First-principles data

| Formula | Symmetry | System | Theory | Calculated band gap [eV] | expt. |
|---|---|---|---|---|---|
| TlAl2AsO6 | C2/m, #12 | - | r2SCAN+rVV10 | 3.99 | - |
| InAl2P3 | Cmc21 | - | r2SCANh | 2.63 | - |
| Ra2IrO5 | P4/mmm, #123 | - | r2SCAN meta-GGA | 0.54 | - |
| Ba4Lu2Ti2O11 | R-3m, #166 | - | HSE06 hybrid DFT | 5.48 | - |
| AlZrSe3 | P21/c, #14 | - | r2SCAN meta-GGA | 0.00 | - |
| LaB2N3 | P6/mmm | - | r2SCAN meta-GGA | 0.00 | - |
| Si3O5F2 | Ama2, #40 | start: r²SCAN | GW (G0W0@r2SCAN) | 10.56 | - |
| KScIr2O6 | C2/m, #12 | - | HSE06 hybrid DFT | 1.36 | - |
| TlIO3 | R3m, #160 | - | DFT (PBE) | 2.72 | - |
| CuBS2 | C222 | - | r2SCANh | 2.55 | CuBS2 (I-42d): band gap 3.61 eV (powder, UV-Vis diffuse reflectance) |
| La9Hg3N4 | P4/mmm | no spin | r2SCAN meta-GGA | 0.00 | - |
| K2Ni2CoF9 | Cmmm, #65 | - | r2SCAN+U | 1.65 | - |
| CsOH·6H2O | Pmm2, #25 | - | r2SCAN+rVV10 | 5.52 | - |
| NaInS2 | P2, #3 | - | HSE06 hybrid DFT | 0.77 | NaInS2 (R-3m): band gap 2.3 eV |
| NaNbCl6 | P312 | - | HSE06 hybrid DFT | 3.36 | - |
| Li2BO2F | Pmc21 | - | HSE06 hybrid DFT | 7.32 | - |